DFT results

- Mg2Ni4Ag6B in Fd-3m: GGA-PBE E_form 0.0 eV per atom
- Cl₆Cs₂CuGa in P3̄m1: PET-OMAD-S (machine-learned potential) E_form -1.4 eV per atom
- Mn₃O₁₂TlV₄ in Im3̄: PBE+U E_form -2.1 eV per atom
- Fe₃Mn₂Ni₄Pd in P4mm: MACE-MPA-0 (machine-learned potential) E_form 0.0 eV per atom
- Be₃S₃SeZn in R3m: r²SCAN E_form -1.0 eV per atom
- AlLaSe₃ in P6₃/mmc: SevenNet-l3i5 (machine-learned potential) E_form -1.3 eV per atom
- CoPdSi4 in P4/mmm: GGA-PBEsol E_form -0.4 eV per atom
- tin disulfide (SnS₂) in I4̄2d: GGA-PBEsol E_form -0.3 eV per atom; vs measured: SnS2 (P-3m1): formation enthalpy -167 kJ/mol (298 K)
- GeO₄Si in Ima2: GGA-PBEsol (remark: doubtful) E_form -2.2 eV per atom
- Ga₅P₄Pb in R3m: RPBE E_form -0.2 eV per atom
- As₂Ga₄PSb in Cm: GGA-PBE E_form -0.3 eV per atom
- Al₂P₃Sc in P6̄m2: r²SCAN (remark: doubtful: it includes the strain energy of another functional's geometry) E_form -0.8 eV per atom
- CdMnSe₃Zn in Imm2: LDA (remark: not the ground state) E_form -0.4 eV per atom
- Ba₂O₉SrTi₃ in Pmm2: GGA-PBE E_form -3.1 eV per atom
- rock-salt ScSe in Fm-3m: LDA (remark: doubtful: it includes the strain energy of another functional's geometry) E_form -1.7 eV per atom
- Cu₂LiNi in P4/mmm: r²SCAN E_form 0.0 eV per atom
- AlAs₆Ga₂In₃ in C2: GGA-PBEsol E_form -0.3 eV per atom
- ilmenite lithium niobate: SevenNet-0 (machine-learned potential) E_form -2.5 eV per atom; vs measured: LiNbO3 (rhombohedral, R3c): formation enthalpy -1342 kJ/mol (powder, 298 K, oxide melt solution calorimetry with thermochemical cycle)
- GeBiSbS4 in I-4m2: GGA-PBEsol E_form -0.2 eV per atom
- Li2TaNbS6 in R3: LDA (remark: doubtful: it includes the strain energy of another functional's geometry) E_form -1.1 eV per atom
- HfO₄V in P4̄m2: GGA-PBEsol E_form -2.9 eV per atom
- Co₃Fe₂Ni₃ in Pmmm: GGA-PBE E_form 0.0 eV per atom
- β-GaSe in P63/mmc: r2SCAN+D3(BJ) E_form -0.7 eV per atom; vs measured: GaSe (phase not stated): formation enthalpy -35 kcal/mol (298 K, combustion calorimetry)
- Ga₂Hg₃Pt₃ in Pmm2: LAK (remark: doubtful: it includes the strain energy of another functional's geometry) E_form 0.2 eV per atom